PBEsol predicts that CuGeAsSe (R3m) (remark: doubtful: two programs disagree under PBEsol; metallic, and in good metals electrons carry most of the heat; the lattice part leaves out scattering by electrons, so may be too high) has a lattice thermal conductivity along the c axis at 300 K of 12.90 W/(m K).

rev-vdW-DF2 gives 3R-tungsten(IV) sulfide (remark: doubtful: two programs disagree under rev-vdW-DF2) a lattice thermal conductivity along the c axis at 300 K of 3.265 W/(m K). When WS2 (P63/mmc) is measured, the thermal conductivity is 2.9 W/(m K) (along c, 295 K, frequency-domain thermoreflectance).

r2SCAN gives In4PAsSb2 (R3m) (remark: doubtful; metallic, and in good metals electrons carry most of the heat; the lattice part leaves out scattering by electrons, so may be too high) a lattice thermal conductivity along the c axis at 300 K of 8.039 W/(m K).

PBEsol predicts that Zn7S5Te2 (R3m) (remark: doubtful) has a lattice thermal conductivity along the c axis at 300 K of 5.712 W/(m K).

r2SCAN predicts that HgZnTe2 (I-42d) (remark: doubtful) has a lattice thermal conductivity along the c axis at 300 K of 1.447 W/(m K).

r²SCAN+D3(BJ) predicts that 1T-stannic selenide (+1.5% [11-20] uniaxial strain) (remark: doubtful) has a lattice thermal conductivity along the c axis at 300 K of 1.487 W/(m K). As measured, unstrained SnSe2 (P-3m1) has a thermal conductivity of 0.9 W/(m K) (single crystal, along c, 300 K, laser flash).

r2SCAN gives Al3AsSb2 (P3m1) (-2.4% isotropic strain within the (0001) plane) (remark: doubtful: two programs disagree under PBEsol) a lattice thermal conductivity along the c axis at 300 K of 35.42 W/(m K).

r2SCAN predicts that Mg2HgZnS4 (P3m1) (remark: doubtful) has a lattice thermal conductivity along the c axis at 300 K of 1.131 W/(m K).

r2SCAN gives trimagnesium dinitride (P63/mmc) (+1% isotropic strain within the (0001) plane) (remark: doubtful) a lattice thermal conductivity along the c axis at 300 K of 14.31 W/(m K).

PBEsol predicts that CuAu-ordered AlGaN2 (1:1 superlattice) (remark: doubtful: two programs disagree under PBEsol) has a lattice thermal conductivity along the c axis at 300 K of 105.7 W/(m K).

PBEsol predicts that AlB2N2P (I-4m2) (at 10 GPa) (remark: doubtful) has a lattice thermal conductivity along the c axis at 300 K of 93.37 W/(m K).

r2SCAN gives AlPbO3 (P-31m) (remark: doubtful) a lattice thermal conductivity along the c axis at 300 K of 7.257 W/(m K).

PBEsol predicts that Ba2Ca2Sb2O (I4/mmm) (remark: doubtful) has a lattice thermal conductivity along the c axis at 300 K of 1.340 W/(m K).

PBEsol predicts that ScAlN2 (I41/amd) (12 GPa) (remark: doubtful) has a lattice thermal conductivity along the c axis at 300 K of 19.92 W/(m K).

r2SCAN predicts that CdZn2S3 (P63mc) (remark: doubtful) has a lattice thermal conductivity along the c axis at 300 K of 8.556 W/(m K).

r2SCAN gives magnesium boronitride (P4/mmm) (-3% isotropic strain within the (001) plane) (remark: doubtful: two programs disagree under PBEsol) a lattice thermal conductivity along the c axis at 300 K of 19.58 W/(m K).

r²SCAN+D3(BJ) gives 1T-HfS2 (P-3m1) (remark: doubtful: two programs disagree under rev-vdW-DF2) a lattice thermal conductivity along the c axis at 300 K of 2.950 W/(m K).

PBEsol gives MgZnO2 (P4/mmm) (1:1 superlattice) (remark: doubtful: two programs disagree under PBEsol) a lattice thermal conductivity along the c axis at 300 K of 17.76 W/(m K).

r2SCAN gives B5P2As2Sb (R3m) (remark: doubtful) a lattice thermal conductivity along the c axis at 300 K of 75.22 W/(m K).

r2SCAN gives α-gallium mononitride (remark: doubtful: two programs disagree under PBEsol) a lattice thermal conductivity along the c axis at 300 K of 235.3 W/(m K). When it is measured, the thermal conductivity is 2 W/(cm K) (single crystal, 1e+18 carriers per cm³, along c, 298 K, n-type, laser flash).

r2SCAN predicts that Zn3S2Se (P31m) (remark: doubtful) has a lattice thermal conductivity along the c axis at 300 K of 17.27 W/(m K).

r2SCAN gives PbSnO3 (R-3) (remark: doubtful: two programs disagree under PBEsol) a lattice thermal conductivity along the c axis at 300 K of 1.139 W/(m K).

r2SCAN predicts that Ti2Sn3C5 (P3m1) (remark: doubtful) has a lattice thermal conductivity along the c axis at 300 K of 27.14 W/(m K).

r2SCAN gives MgHgSeTe (R3m) (remark: doubtful) a lattice thermal conductivity along the c axis at 300 K of 1.342 W/(m K).